TaNb2V2 in Cmcm
functional: PBEsol
cell volume per atom: 15.8 Å³/atom

rock-salt cadmium monosulfide, +2% biaxial strain in the (111) plane
functional: r2SCAN
cell volume per atom: 20.8 Å³/atom
experiment: unstrained CdS (F-43m): volume 24.81 Å³/atom (diffraction)

Hf2VMo2 in R-3m, +3.6% uniaxial strain along [11-20]
functional: PET-OMAD-S (machine-learned potential)
cell volume per atom: 17.0 Å³/atom

KAgH2 in C2/m
functional: vdW-DF-cx
cell volume per atom: 18.3 Å³/atom

Sn2P2Te5 in P-3m1
functional: r2SCAN+rVV10+SOC
cell volume per atom: 28.3 Å³/atom

SrAuCuSi2 in F222
functional: HSE06
cell volume per atom: 18.7 Å³/atom

PtTe5 in Cmmm, at 4.5 GPa
functional: optPBE-vdW
cell volume per atom: 28.2 Å³/atom

CsInRuH6 in P312
functional: r2SCAN
cell volume per atom: 14.6 Å³/atom

CsSrIrH6 in F-43m
functional: PET-OMat-S+D3(BJ) (machine-learned potential)
cell volume per atom: 14.8 Å³/atom

BaN2 (barium diazenide) in C2/c
functional: PBEsol
cell volume per atom: 17.8 Å³/atom
experiment: volume 18.37 Å³/atom (295 K, diffraction)

Ge5SSeTe3 in Cm, +2% biaxial strain in the (001) plane
functional: HISS+SOC
cell volume per atom: 26.4 Å³/atom

Hf2Si in I4/mcm, +1.2% biaxial strain in the (001) plane
functional: PBEsol
cell volume per atom: 18.5 Å³/atom